Relaxed structures from a DFT study of Bi on Ti's site in BaTiO3 (R3m)

They can include metastable forms and reference structures, such as a clean host or a free molecule. Learned potentials proposed many of the starting structures, and made any amorphous part.

A periodic cell (Ba12BiO36Ti11, charge +1), relaxed in r2SCAN with forces of up to 0.26 eV/Å left:
60
Lattice="-5.6797 6.5584 -4.6628 2.8399 8.198 4.6628 5.6797 6.5584 -4.6628" pbc="T T T"
O 1.483 12.265 -6.955
O -2.843 9.81 -6.902
O 2.847 9.78 -6.893
O 1.443 17.236 -6.926
Ti 2.845 8.24 -5.839
Bi -0.002 13.112 -5.785
O -2.829 6.534 -4.573
O 2.834 6.534 -4.589
O -1.386 9.026 -4.56
O 1.414 9.008 -4.588
O 4.268 9.029 -4.605
Ba 2.873 11.474 -4.629
O 1.456 13.968 -4.554
O 4.245 13.972 -4.571
O 2.845 16.377 -4.563
O 0.015 11.425 -4.546
Ti 5.701 9.837 -3.564
Ti -0.016 9.736 -3.5
Ti 2.94 14.811 -3.509
O 4.205 5.711 -2.299
Ba -2.813 8.205 -2.32
O 0.006 8.218 -2.268
Ba 2.82 8.207 -2.312
O 5.665 8.27 -2.306
O 4.231 10.683 -2.251
Ba 0.005 13.12 -2.27
Ba 5.676 13.117 -2.307
O 4.261 15.578 -2.268
Ba 2.837 18.019 -2.332
O -1.382 5.763 -2.232
O 1.381 5.776 -2.237
O -1.444 10.663 -2.25
O 1.453 10.667 -2.239
O -2.839 13.085 -2.233
O 2.842 13.095 -2.236
O -1.4 15.588 -2.228
O 1.402 15.603 -2.241
Ti 0 16.385 -1.256
Ti -0.001 6.506 -1.217
Ti -2.84 11.48 -1.246
Ti 2.841 11.48 -1.249
Ba 2.819 4.904 0.015
Ba 0.003 9.864 0.009
Ba 5.675 9.884 0.025
Ba -2.835 14.748 -0.012
Ba 2.84 14.73 0.004
O 1.389 2.497 0.084
O -0.002 4.921 0.076
O 1.435 7.404 0.099
O 4.224 7.399 0.117
O 2.836 9.812 0.104
O -1.388 12.303 0.08
O 1.403 12.313 0.097
O 4.279 12.309 0.097
O 7.07 12.301 0.075
Ti 2.747 8.25 1.149
Ti 0 13.116 1.071
Ti 5.68 13.107 1.072
Ba 2.849 11.484 2.325
O 1.419 9.008 2.403

A periodic cell (Ba12BiO36Ti11, charge -1), relaxed in r2SCAN with forces of up to 0.26 eV/Å left:
60
Lattice="-5.6797 6.5584 -4.6628 2.8399 8.198 4.6628 5.6797 6.5584 -4.6628" pbc="T T T"
Ba -0.005 9.84 -6.973
O 1.6 12.176 -7.014
O -2.865 9.788 -6.917
O 2.864 9.775 -6.917
O 1.452 17.266 -6.937
Ti 2.838 8.245 -5.849
Bi -0.004 13.117 -5.785
O -2.823 6.537 -4.592
O 2.826 6.528 -4.6
Ba 0.003 6.555 -4.64
O 1.429 8.993 -4.568
O 4.259 9.066 -4.619
Ba 2.865 11.488 -4.617
O 4.257 13.994 -4.569
O 2.854 16.424 -4.551
O -1.41 9.009 -4.543
O 0.025 11.333 -4.448
O 1.537 14.03 -4.432
Ti 5.687 9.847 -3.554
Ti -0.007 9.756 -3.478
Ti 2.926 14.814 -3.508
O 4.088 5.616 -2.366
O 5.665 8.417 -2.382
Ba 0.007 3.301 -2.325
O -1.373 5.767 -2.252
O 1.374 5.775 -2.256
Ba -2.816 8.209 -2.314
Ba 2.822 8.224 -2.304
O 4.236 10.721 -2.275
Ba 0.004 13.13 -2.276
Ba 5.675 13.133 -2.31
O 0.006 8.198 -2.236
O -1.452 10.649 -2.232
O 1.454 10.647 -2.222
O -2.86 13.103 -2.19
O 2.857 13.124 -2.217
O -1.42 15.604 -2.191
O 1.416 15.638 -2.211
O 4.277 15.609 -2.234
Ti 0.001 6.514 -1.202
Ti -2.848 11.489 -1.222
Ti 2.849 11.518 -1.204
Ti -0.003 16.407 -1.232
Ba 0.001 0.014 0
Ba 2.824 4.917 0.021
O -0.003 4.985 0.049
Ba 0.008 9.866 0.012
Ba 5.669 9.873 0.033
O 1.409 2.526 0.066
O 1.414 7.415 0.101
O 2.829 9.831 0.112
O -1.385 12.305 0.053
O 1.438 12.296 0.06
O 4.244 12.269 0.07
O 7.059 12.279 0.056
O 4.134 7.428 0.252
Ti -0.006 13.132 1.082
Ti 5.683 13.133 1.083
Ti 2.755 8.256 1.151
O 1.404 9.02 2.45

A periodic cell (Ba12BiO36Ti11, atomic moments summing to 1 μB), relaxed in r2SCAN with forces of up to 0.16 eV/Å left:
60
Lattice="-5.6797 6.5584 -4.6628 2.8399 8.198 4.6628 5.6797 6.5584 -4.6628" pbc="T T T"
O 1.547 12.218 -6.996
O -2.851 9.797 -6.911
O 2.853 9.776 -6.91
O 1.446 17.243 -6.937
Ti 2.843 8.241 -5.843
Bi -0.001 13.111 -5.789
O -2.826 6.533 -4.59
O 2.83 6.526 -4.601
O -1.399 9.011 -4.553
O 1.423 8.994 -4.581
O 4.262 9.044 -4.618
Ba 2.867 11.477 -4.631
O 4.255 13.977 -4.571
O 2.851 16.398 -4.561
O 0.022 11.366 -4.493
O 1.506 14 -4.492
Ti 5.703 9.835 -3.561
Ti -0.019 9.743 -3.498
Ti 2.934 14.809 -3.516
O 5.659 8.344 -2.353
Ba 0.008 3.287 -2.335
O 4.14 5.66 -2.341
Ba -2.812 8.199 -2.318
O 0.007 8.203 -2.253
Ba 2.82 8.208 -2.315
O 4.232 10.698 -2.264
Ba 0.007 13.119 -2.28
Ba 5.678 13.121 -2.311
O 4.269 15.588 -2.255
Ba 2.837 18.021 -2.324
O -1.377 5.76 -2.243
O 1.377 5.77 -2.248
O -1.448 10.65 -2.244
O 1.455 10.654 -2.231
O -2.847 13.087 -2.215
O 2.85 13.103 -2.229
O -1.409 15.592 -2.214
O 1.409 15.615 -2.231
Ti -0.001 16.389 -1.251
Ti 0 6.509 -1.213
Ti -2.843 11.481 -1.236
Ti 2.844 11.489 -1.236
Ba 2.82 4.908 0.015
Ba 0.005 9.858 0.008
Ba 5.674 9.877 0.026
Ba 2.843 14.737 0.01
O 1.4 2.507 0.072
O -0.003 4.945 0.062
O 1.425 7.404 0.098
O 2.832 9.82 0.105
O -1.386 12.3 0.06
O 1.418 12.304 0.078
O 4.263 12.288 0.085
O 7.067 12.286 0.061
O 4.174 7.418 0.186
Ti 2.751 8.25 1.144
Ti -0.001 13.12 1.073
Ti 5.682 13.114 1.072
O 1.411 9.01 2.422
Ba 2.841 8.198 4.653

A periodic cell (Ba26BiO78Ti25, charge +1), relaxed in r2SCAN with forces of up to 0.13 eV/Å left:
130
Lattice="-2.8399 11.4772 -4.6628 -8.5196 -1.6396 -9.3255 -5.6797 6.5584 9.3255" pbc="T T T"
O -9.918 4.11 -11.558
O -9.877 8.982 -11.623
Bi -11.361 9.842 -10.448
Ba -8.475 8.175 -9.303
O -8.525 3.258 -9.232
O -9.969 5.745 -9.219
O -11.363 8.154 -9.201
O -12.824 10.689 -9.204
O -9.898 10.685 -9.205
O -7.115 10.681 -9.224
O -14.209 13.111 -9.235
Ti -8.512 1.652 -8.267
Ti -11.362 6.449 -8.18
Ti -8.419 11.534 -8.18
O -8.529 0.081 -6.963
Ba -8.506 4.918 -6.988
Ba -5.667 9.835 -6.999
O -9.981 2.498 -6.902
O -7.071 2.487 -6.906
O -11.366 4.931 -6.918
O -5.675 4.899 -6.9
O -12.807 7.395 -6.893
O -9.912 7.391 -6.892
O -7.116 7.394 -6.898
Ba -11.354 9.844 -6.924
O -8.511 9.811 -6.895
O -12.757 12.323 -6.898
O -9.961 12.32 -6.895
Ti -11.359 3.257 -5.896
Ti -5.678 3.284 -5.915
Ti -8.516 8.197 -5.914
Ti -11.357 13.121 -5.912
Ba -5.679 6.552 -4.663
Ba -14.197 11.477 -4.651
Ba -8.525 11.482 -4.653
O -5.67 1.619 -4.562
Ba -8.515 1.692 -4.642
O -9.917 4.122 -4.575
O -7.12 4.114 -4.57
O -4.232 4.116 -4.568
O -8.513 6.531 -4.565
Ba -11.356 6.562 -4.648
O -12.756 9.033 -4.567
O -9.961 9.034 -4.563
O -7.078 9.023 -4.57
O -4.275 9.014 -4.599
O -5.695 11.444 -4.591
O -11.361 11.451 -4.561
O -15.584 13.936 -4.591
O -12.792 13.95 -4.568
O -9.916 13.957 -4.563
Ti -8.517 4.931 -3.579
Ti -2.837 4.919 -3.586
Ti -11.357 9.835 -3.571
Ti -5.696 9.832 -3.6
Ti -14.187 14.752 -3.602
O -4.264 0.821 -2.264
Ba -11.357 3.301 -2.328
Ba -5.678 3.297 -2.326
Ba -14.196 8.202 -2.339
Ba -8.521 8.194 -2.332
Ba -2.837 8.16 -2.338
O -4.325 10.62 -2.302
Ba -11.356 13.114 -2.331
Ba -5.718 13.131 -2.34
O -2.85 3.24 -2.242
O -8.521 3.255 -2.237
O -7.08 5.746 -2.237
O -12.759 5.756 -2.234
O -9.959 5.758 -2.241
O -4.283 5.753 -2.234
O -11.357 8.175 -2.24
O -5.684 8.159 -2.241
O -12.802 10.662 -2.233
O -9.924 10.671 -2.233
O -7.138 10.67 -2.24
O -14.191 13.079 -2.236
O -8.521 13.093 -2.229
O -12.74 15.591 -2.238
Ti -11.355 6.561 -1.252
Ti -5.686 6.556 -1.256
Ti -14.193 11.476 -1.255
Ti -8.533 11.472 -1.253
Ti -2.81 1.654 -1.233
Ba -14.192 4.92 -0.013
Ba -8.518 4.921 -0.003
Ba -2.846 4.905 -0.008
Ba -11.357 9.839 -0.001
Ba -5.726 9.81 0.021
Ba -8.539 14.768 -0.002
O -4.285 2.468 0.092
O -1.418 2.475 0.066
O -11.346 4.894 0.078
O -5.68 4.89 0.098
O -12.805 7.405 0.078
O -9.918 7.395 0.096
O -7.126 7.392 0.095
O -4.236 7.386 0.105
O -8.521 9.814 0.095
O -12.755 12.309 0.098
O -9.964 12.311 0.098
O -7.078 12.324 0.104
O -11.357 14.732 0.094
Ti -5.69 3.281 1.076
Ti -8.522 8.199 1.082
Ti -11.355 13.108 1.081
Ti -5.777 13.17 1.152
Ba -11.328 6.574 2.324
Ba -5.694 6.554 2.337
Ba -8.533 11.47 2.338
O -7.115 4.117 2.425
O -4.229 4.126 2.432
O -8.52 6.537 2.425
O -9.962 9.029 2.426
O -7.075 9.036 2.424
O -5.684 11.457 2.427
O -9.898 13.949 2.421
O -7.093 13.936 2.397
O -8.51 16.36 2.431
Ti -8.515 4.916 3.403
Ti -5.676 9.842 3.413
Ti -8.543 14.772 3.435
Ba -8.498 8.209 4.657
O -7.069 5.758 4.761
O -4.28 5.763 4.754
O -5.681 8.175 4.761
O -7.125 10.673 4.761
O -8.513 13.092 4.752
Ti -5.668 6.565 5.733
O -7.133 7.39 7.094

A periodic cell (Ba26BiO78Ti25, charge -1), relaxed in r2SCAN:
130
Lattice="-2.8399 11.4772 -4.6628 -8.5196 -1.6396 -9.3255 -5.6797 6.5584 9.3255" pbc="T T T"
O -9.738 8.905 -11.7
O -9.927 4.104 -11.574
Bi -11.361 9.83 -10.473
O -8.514 3.3 -9.262
Ba -8.487 8.166 -9.311
O -9.963 5.71 -9.228
O -7.079 10.683 -9.231
O -11.369 8.043 -9.085
O -12.921 10.728 -9.092
O -9.807 10.736 -9.095
Ti -8.511 1.63 -8.279
Ti -11.357 6.444 -8.182
Ti -8.428 11.532 -8.188
O -8.52 0.228 -7.036
Ba -8.51 4.909 -6.988
Ba -5.676 9.827 -7.001
O -9.99 2.511 -6.914
O -7.051 2.513 -6.919
O -11.379 4.892 -6.874
O -5.667 4.905 -6.9
O -9.903 7.356 -6.868
O -7.113 7.376 -6.911
Ba -11.354 9.831 -6.934
O -8.489 9.805 -6.882
O -12.77 12.329 -6.88
O -9.943 12.334 -6.87
Ti -11.361 3.249 -5.895
Ti -5.679 3.275 -5.909
Ti -8.498 8.198 -5.899
Ti -11.375 13.124 -5.896
Ba -5.689 6.546 -4.664
Ba -11.352 6.554 -4.653
Ba -14.194 11.472 -4.651
Ba -8.527 11.471 -4.655
O -5.646 1.647 -4.571
Ba -8.514 1.673 -4.639
O -9.912 4.099 -4.565
O -7.118 4.102 -4.571
O -4.234 4.123 -4.572
O -8.511 6.511 -4.562
O -12.76 9.025 -4.569
O -9.971 9.023 -4.568
O -7.125 8.982 -4.588
O -4.292 8.997 -4.625
O -11.354 11.433 -4.569
O -5.706 11.446 -4.622
O -15.585 13.924 -4.623
O -12.739 13.923 -4.587
O -9.906 13.95 -4.556
Ti -8.515 4.917 -3.568
Ti -2.84 4.911 -3.576
Ti -11.359 9.828 -3.562
Ti -5.683 9.834 -3.615
Ti -14.2 14.744 -3.609
O -4.462 10.531 -2.375
Ba -11.354 3.287 -2.33
Ba -5.681 3.284 -2.32
O -2.85 3.252 -2.251
O -9.953 5.753 -2.252
O -5.708 8.119 -2.25
Ba -14.191 8.202 -2.344
O -11.346 8.165 -2.252
Ba -8.522 8.188 -2.337
Ba -2.835 8.16 -2.338
O -7.178 10.661 -2.253
O -14.17 13.044 -2.255
Ba -11.364 13.109 -2.334
Ba -5.713 13.118 -2.343
O -12.702 15.589 -2.253
O -4.232 0.844 -2.236
O -8.516 3.256 -2.245
O -12.757 5.749 -2.238
O -7.082 5.722 -2.231
O -4.28 5.741 -2.237
O -12.795 10.642 -2.245
O -9.941 10.667 -2.233
O -8.526 13.09 -2.234
Ti -11.354 6.551 -1.252
Ti -2.819 1.647 -1.238
Ti -5.679 6.549 -1.248
Ti -14.197 11.446 -1.241
Ti -8.531 11.471 -1.248
O -1.414 2.486 0.037
O -11.328 4.894 0.041
Ba -8.513 4.91 -0.002
Ba -2.841 4.898 -0.002
O -12.784 7.406 0.04
Ba -11.361 9.838 -0.005
Ba -5.716 9.809 0.017
Ba -8.548 14.76 -0.001
O -4.274 2.466 0.105
O -5.682 4.879 0.099
O -4.255 7.343 0.102
O -9.919 7.387 0.098
O -7.127 7.388 0.097
O -8.521 9.807 0.096
O -12.755 12.313 0.091
O -9.975 12.302 0.092
O -7.125 12.316 0.099
O -11.362 14.73 0.091
O -5.717 14.758 0.097
Ti -5.688 3.277 1.09
Ti -8.521 8.193 1.09
Ti -11.359 13.102 1.09
Ti -5.78 13.159 1.141
Ba -5.69 6.546 2.343
Ba -11.329 6.567 2.319
Ba -8.537 11.469 2.342
O -7.1 4.116 2.431
O -4.24 4.103 2.432
O -8.517 6.538 2.421
O -9.956 9.027 2.421
O -7.087 9.025 2.424
O -9.913 13.942 2.408
O -7.138 13.941 2.429
O -8.522 16.371 2.427
O -4.31 9.006 2.458
O -5.716 11.448 2.454
Ti -8.519 4.912 3.412
Ti -5.681 9.833 3.421
Ti -8.544 14.76 3.427
Ba -8.502 8.208 4.659
O -7.068 5.754 4.761
O -4.288 5.758 4.765
O -5.691 8.175 4.769
O -7.13 10.665 4.765
O -8.525 13.096 4.761
Ti -5.676 6.557 5.743
O -7.119 7.389 7.091
Ba -5.673 6.553 9.299

A periodic cell (Ba26BiO78Ti25, atomic moments summing to 1 μB), relaxed in r2SCAN with forces of up to 0.10 eV/Å left:
130
Lattice="-2.8399 11.4772 -4.6628 -8.5196 -1.6396 -9.3255 -5.6797 6.5584 9.3255" pbc="T T T"
O -9.805 8.941 -11.667
O -9.923 4.107 -11.567
Bi -11.361 9.835 -10.464
Ba -8.481 8.169 -9.305
O -8.52 3.278 -9.248
O -9.966 5.724 -9.222
O -7.097 10.683 -9.227
O -14.226 13.113 -9.229
O -11.365 8.09 -9.135
O -12.878 10.715 -9.14
O -9.846 10.715 -9.141
Ti -8.514 1.64 -8.272
Ti -11.36 6.452 -8.185
Ti -8.43 11.53 -8.188
O -8.526 0.158 -7.003
Ba -8.509 4.912 -6.985
Ba -5.673 9.829 -7
O -9.984 2.502 -6.907
O -7.062 2.499 -6.911
O -11.372 4.905 -6.893
O -5.671 4.902 -6.9
O -9.907 7.372 -6.88
O -7.115 7.384 -6.904
Ba -11.355 9.837 -6.927
O -8.498 9.811 -6.888
O -12.766 12.327 -6.886
O -9.95 12.327 -6.881
Ti -11.36 3.256 -5.897
Ti -5.68 3.279 -5.912
Ti -8.507 8.199 -5.907
Ti -11.367 13.123 -5.905
Ba -11.353 6.561 -4.654
Ba -5.683 6.55 -4.664
Ba -14.194 11.474 -4.653
Ba -8.527 11.477 -4.655
O -5.656 1.634 -4.565
Ba -8.516 1.685 -4.637
O -9.915 4.111 -4.569
O -7.12 4.11 -4.569
O -4.234 4.12 -4.571
O -8.512 6.526 -4.563
O -12.758 9.03 -4.568
O -9.966 9.03 -4.566
O -7.1 9.005 -4.58
O -4.286 9.008 -4.61
O -11.357 11.444 -4.565
O -5.701 11.446 -4.609
O -15.584 13.932 -4.607
O -12.767 13.938 -4.579
O -9.913 13.954 -4.561
Ti -8.516 4.926 -3.574
Ti -2.839 4.913 -3.582
Ti -11.359 9.833 -3.565
Ti -5.687 9.834 -3.608
Ti -14.194 14.748 -3.605
Ba -11.354 3.293 -2.331
Ba -5.681 3.289 -2.323
Ba -14.192 8.203 -2.343
Ba -8.521 8.196 -2.333
Ba -2.835 8.159 -2.339
O -4.395 10.575 -2.344
Ba -11.363 13.114 -2.332
Ba -5.717 13.126 -2.344
O -4.243 0.836 -2.247
O -2.849 3.249 -2.248
O -8.519 3.258 -2.241
O -7.081 5.737 -2.235
O -4.282 5.748 -2.237
O -12.757 5.753 -2.238
O -9.956 5.758 -2.248
O -5.695 8.141 -2.246
O -11.351 8.172 -2.246
O -12.799 10.653 -2.239
O -9.933 10.671 -2.233
O -7.157 10.667 -2.247
O -14.181 13.062 -2.247
O -8.525 13.092 -2.234
O -12.723 15.591 -2.246
Ti -11.355 6.557 -1.253
Ti -5.682 6.553 -1.253
Ti -8.53 11.472 -1.251
Ti -2.82 1.649 -1.24
Ti -14.196 11.46 -1.248
Ba -8.517 4.918 -0.004
Ba -2.844 4.9 -0.005
Ba -11.36 9.839 -0.002
Ba -5.719 9.812 0.02
Ba -8.545 14.765 -0.004
O -4.28 2.469 0.097
O -1.412 2.483 0.052
O -11.339 4.894 0.059
O -5.682 4.887 0.096
O -12.795 7.406 0.058
O -9.919 7.392 0.097
O -7.126 7.392 0.095
O -4.244 7.362 0.103
O -8.521 9.812 0.096
O -12.755 12.311 0.095
O -9.969 12.306 0.093
O -7.104 12.322 0.102
O -11.361 14.73 0.092
Ti -5.689 3.28 1.082
Ti -8.522 8.196 1.086
Ti -11.355 13.105 1.086
Ti -5.773 13.162 1.142
Ba -11.328 6.573 2.321
Ba -5.692 6.552 2.338
Ba -8.532 11.471 2.341
O -7.108 4.117 2.426
O -4.236 4.114 2.431
O -8.52 6.538 2.422
O -9.959 9.029 2.424
O -7.082 9.031 2.423
O -4.298 9.018 2.446
O -5.702 11.455 2.443
O -9.907 13.946 2.414
O -7.121 13.942 2.417
O -8.517 16.368 2.427
Ti -8.517 4.913 3.407
Ti -5.678 9.838 3.416
Ti -8.54 14.764 3.426
Ba -8.501 8.208 4.656
O -7.07 5.756 4.759
O -4.284 5.76 4.757
O -5.686 8.176 4.763
O -7.127 10.669 4.762
O -8.519 13.095 4.756
Ti -5.674 6.561 5.738
O -7.125 7.391 7.09
Ba -5.674 6.557 9.299

A periodic cell (Ba12BiO36Ti11, charge +1), relaxed in HSE06:
60
Lattice="-5.6797 6.5584 -4.6628 2.8399 8.198 4.6628 5.6797 6.5584 -4.6628" pbc="T T T"
O -2.846 9.794 -6.884
O 2.847 9.761 -6.876
O 1.479 12.265 -6.93
O 1.455 17.243 -6.903
Bi 0.002 13.119 -5.782
O -2.83 6.524 -4.56
O 2.834 6.517 -4.576
O 1.396 9.016 -4.569
O 4.277 9.034 -4.588
Ba 2.879 11.455 -4.639
O 4.227 13.979 -4.55
O -1.37 9.036 -4.537
O 0.01 11.434 -4.536
O -1.45 13.956 -4.535
O 1.454 13.962 -4.541
O 2.846 16.357 -4.542
Ti 5.688 9.832 -3.614
Ti -0.005 9.724 -3.543
Ti 2.94 14.813 -3.548
O 4.211 5.712 -2.272
Ba -2.819 8.211 -2.345
O 0.002 8.209 -2.252
Ba 2.817 8.213 -2.346
O 5.668 8.266 -2.284
Ba 0.003 13.111 -2.28
Ba 5.68 13.109 -2.335
O 4.272 15.58 -2.251
Ba 2.834 18.013 -2.344
O -1.37 5.771 -2.211
O 1.368 5.782 -2.218
O -1.453 10.67 -2.23
O 1.464 10.676 -2.217
O 4.221 10.69 -2.227
O -2.838 13.078 -2.214
O 2.842 13.085 -2.22
O -1.387 15.593 -2.213
O 1.387 15.605 -2.221
Ti 0 6.518 -1.265
Ti -2.84 11.484 -1.293
Ti 2.842 11.487 -1.287
Ti -0.002 16.387 -1.293
Ti 5.689 16.423 -1.244
Ba 2.803 4.895 0.008
Ba 0.004 9.865 -0.019
Ba 5.68 9.888 0.003
Ba 2.843 14.733 -0.013
O 1.376 2.503 0.105
O -0.005 4.91 0.091
O 1.454 7.415 0.12
O 2.839 9.795 0.127
O -1.376 12.311 0.102
O 1.391 12.32 0.12
O 4.292 12.313 0.116
O 7.062 12.306 0.093
Ti -0.005 13.129 1.04
Ti 5.69 13.116 1.035
Ti 2.745 8.253 1.111
Ba 2.849 11.485 2.317
O 1.41 9.014 2.419
Ba 2.842 8.195 4.645

A periodic cell (Ba12BiO36Ti11, net moment 1 μB), relaxed in HSE06:
60
Lattice="-5.6797 6.5584 -4.6628 2.8399 8.198 4.6628 5.6797 6.5584 -4.6628" pbc="T T T"
O 1.55 12.216 -6.978
O -2.85 9.782 -6.893
O 2.85 9.759 -6.89
O 1.461 17.251 -6.912
Bi 0 13.113 -5.806
O -2.827 6.524 -4.577
O 2.83 6.512 -4.586
O 1.404 9 -4.559
O 4.274 9.049 -4.599
Ba 2.882 11.46 -4.64
O -1.383 9.016 -4.533
O 0.016 11.363 -4.48
O 1.51 13.997 -4.478
O 4.241 13.986 -4.549
O 2.855 16.381 -4.541
Ti 5.689 9.82 -3.605
Ti 2.933 14.811 -3.554
Ti -0.008 9.731 -3.541
O 4.139 5.66 -2.324
Ba -2.813 8.208 -2.344
Ba 2.814 8.216 -2.345
O 5.664 8.348 -2.34
Ba 0.006 13.112 -2.286
Ba 5.678 13.11 -2.334
Ba 2.835 18.014 -2.35
O -1.365 5.771 -2.22
O 1.365 5.778 -2.225
O 0.003 8.194 -2.232
O -1.458 10.657 -2.225
O 1.467 10.666 -2.207
O 4.218 10.705 -2.234
O -2.846 13.078 -2.199
O 2.849 13.093 -2.209
O -1.396 15.597 -2.198
O 1.397 15.618 -2.213
O 4.279 15.593 -2.233
Ti 0.001 6.514 -1.251
Ti -2.842 11.48 -1.282
Ti 2.845 11.497 -1.266
Ti 0 16.39 -1.286
Ti 5.684 16.424 -1.246
Ba 2.803 4.899 0.003
Ba 0.008 9.863 -0.017
Ba 5.675 9.889 0.001
Ba 2.845 14.73 -0.006
O 1.387 2.512 0.088
O -0.004 4.934 0.083
O 1.438 7.416 0.12
O 2.83 9.806 0.127
O -1.374 12.308 0.078
O 1.405 12.313 0.104
O 4.277 12.294 0.108
O 7.059 12.291 0.078
O 4.172 7.423 0.195
Ti -0.014 13.133 1.041
Ti 5.698 13.124 1.038
Ti 2.751 8.252 1.107
Ba 2.847 11.491 2.312
O 1.402 9.016 2.442
Ba 2.84 8.195 4.633

A periodic cell (Ba12BiO36Ti11, charge -1), relaxed in HSE06 with forces of up to 0.11 eV/Å left:
60
Lattice="-5.6797 6.5584 -4.6628 2.8399 8.198 4.6628 5.6797 6.5584 -4.6628" pbc="T T T"
O 1.607 12.175 -7.006
O -2.861 9.777 -6.898
O 2.858 9.76 -6.898
O 1.468 17.271 -6.917
Bi -0.002 13.12 -5.806
O -2.823 6.531 -4.584
O 2.824 6.517 -4.59
O 4.269 9.075 -4.605
Ba 2.881 11.475 -4.632
O -1.397 9.009 -4.523
O 1.414 8.994 -4.545
O 4.25 14.001 -4.544
O 2.86 16.413 -4.533
O 0.02 11.32 -4.431
O 1.55 14.032 -4.411
Ti 5.682 9.826 -3.593
Ti -0.005 9.741 -3.522
Ti 2.932 14.825 -3.543
O 4.081 5.614 -2.356
O 5.666 8.427 -2.379
Ba 0.005 3.304 -2.348
Ba -2.811 8.214 -2.338
Ba 2.812 8.229 -2.333
Ba 0.007 13.12 -2.28
Ba 5.676 13.119 -2.329
Ba 2.833 18.024 -2.344
O -1.359 5.778 -2.225
O 1.36 5.783 -2.231
O 0.005 8.193 -2.212
O -1.463 10.655 -2.215
O 1.468 10.659 -2.197
O 4.217 10.728 -2.246
O -2.856 13.091 -2.174
O 2.856 13.109 -2.195
O -1.405 15.608 -2.175
O 1.405 15.64 -2.195
O 4.285 15.611 -2.21
Ti -2.846 11.486 -1.263
Ti -0.001 16.408 -1.269
Ti 0.003 6.518 -1.231
Ti 2.847 11.52 -1.236
Ti 5.679 16.436 -1.235
Ba 2.801 4.911 0.008
Ba 0.01 9.87 -0.01
Ba 5.668 9.898 0.006
Ba 2.842 14.741 0.008
O 1.398 2.534 0.076
O -0.005 4.976 0.072
O 1.424 7.425 0.126
O 2.824 9.82 0.132
O -1.371 12.312 0.065
O 1.424 12.305 0.088
O 4.254 12.277 0.096
O 7.053 12.284 0.068
O 4.126 7.441 0.269
Ti -0.021 13.145 1.049
Ti 5.703 13.14 1.047
Ti 2.749 8.261 1.121
O 1.394 9.024 2.472
Ba 2.839 8.207 4.64

A periodic cell (Ba12BiO36Ti11, charge +1), relaxed in DD-RSH-CAM:
60
Lattice="-5.6797 6.5584 -4.6628 2.8399 8.198 4.6628 5.6797 6.5584 -4.6628" pbc="T T T"
O 2.846 9.75 -6.87
O -2.845 9.785 -6.882
O 1.477 12.268 -6.926
O 1.462 17.249 -6.899
Bi 0.002 13.116 -5.776
O -2.831 6.52 -4.558
O 2.835 6.512 -4.576
O 1.388 9.018 -4.561
O 4.284 9.035 -4.586
Ba 2.881 11.456 -4.648
O -1.365 9.037 -4.534
O 0.01 11.436 -4.537
O -1.45 13.954 -4.537
O 1.451 13.959 -4.543
O 4.223 13.983 -4.546
O 2.848 16.351 -4.536
Ti 5.687 9.827 -3.617
Ti 2.94 14.812 -3.551
Ti -0.005 9.723 -3.547
O 4.213 5.713 -2.269
Ba -2.82 8.216 -2.345
O 0.004 8.206 -2.251
Ba 2.823 8.213 -2.346
O 5.67 8.258 -2.277
Ba 0.003 13.114 -2.281
Ba 5.681 13.103 -2.34
O 4.276 15.579 -2.25
Ba 2.834 18.016 -2.348
O -1.365 5.779 -2.21
O 1.362 5.787 -2.214
O -1.459 10.678 -2.224
O 1.467 10.679 -2.217
O 4.215 10.692 -2.227
O -2.838 13.074 -2.214
O 2.842 13.079 -2.22
O -1.385 15.595 -2.212
O 1.384 15.606 -2.218
Ti 0 6.521 -1.266
Ti -2.841 11.488 -1.294
Ti 2.843 11.488 -1.291
Ti -0.004 16.384 -1.299
Ti 5.691 16.415 -1.251
Ba 2.802 4.893 0.002
Ba 0.004 9.871 -0.024
Ba 5.68 9.891 -0.001
Ba 2.843 14.731 -0.016
O 1.372 2.503 0.105
O -0.006 4.901 0.093
O 1.458 7.42 0.122
O 2.836 9.787 0.13
O -1.37 12.318 0.104
O 1.386 12.325 0.12
O 4.295 12.317 0.114
O 7.057 12.311 0.095
Ti -0.007 13.133 1.038
Ti 5.691 13.118 1.031
Ti 2.746 8.253 1.108
Ba 2.85 11.488 2.311
O 1.405 9.014 2.42
Ba 2.843 8.195 4.646

A periodic cell (Ba12BiO36Ti11, net moment 1 μB), relaxed in DD-RSH-CAM:
60
Lattice="-5.6797 6.5584 -4.6628 2.8399 8.198 4.6628 5.6797 6.5584 -4.6628" pbc="T T T"
O 1.547 12.218 -6.981
O -2.848 9.775 -6.89
O 2.848 9.751 -6.885
O 1.466 17.252 -6.908
Bi 0 13.114 -5.809
O -2.829 6.519 -4.576
O 2.832 6.507 -4.585
O 1.4 9.001 -4.556
O 4.278 9.05 -4.597
Ba 2.884 11.46 -4.644
O -1.377 9.017 -4.53
O 0.015 11.358 -4.481
O 1.514 13.998 -4.48
O 4.237 13.988 -4.546
O 2.855 16.376 -4.537
Ti 5.688 9.818 -3.608
Ti 2.932 14.81 -3.556
Ti -0.006 9.733 -3.546
Ba 2.836 18.012 -2.352
O 4.142 5.662 -2.326
Ba -2.813 8.209 -2.346
Ba 2.813 8.218 -2.347
O 5.665 8.346 -2.343
Ba 0.006 13.111 -2.29
Ba 5.678 13.108 -2.337
O -1.361 5.777 -2.216
O 1.36 5.783 -2.22
O 0.004 8.193 -2.232
O -1.462 10.659 -2.221
O 1.472 10.67 -2.203
O 4.212 10.707 -2.229
O -2.846 13.071 -2.197
O 2.849 13.087 -2.206
O -1.39 15.6 -2.197
O 1.392 15.619 -2.21
O 4.282 15.593 -2.233
Ti 0.001 6.52 -1.254
Ti -2.842 11.479 -1.284
Ti 2.844 11.498 -1.266
Ti 0 16.39 -1.287
Ti 5.684 16.419 -1.25
Ba 2.801 4.899 0
Ba 0.008 9.865 -0.019
Ba 5.674 9.889 -0.002
Ba 2.844 14.729 -0.007
O 1.382 2.515 0.09
O -0.005 4.93 0.085
O 1.442 7.42 0.122
O 2.829 9.802 0.131
O -1.37 12.312 0.08
O 1.4 12.316 0.107
O 4.282 12.297 0.111
O 7.056 12.293 0.08
O 4.168 7.426 0.192
Ti -0.017 13.135 1.039
Ti 5.702 13.125 1.036
Ti 2.752 8.252 1.104
Ba 2.847 11.493 2.309
O 1.399 9.017 2.442
Ba 2.84 8.195 4.628
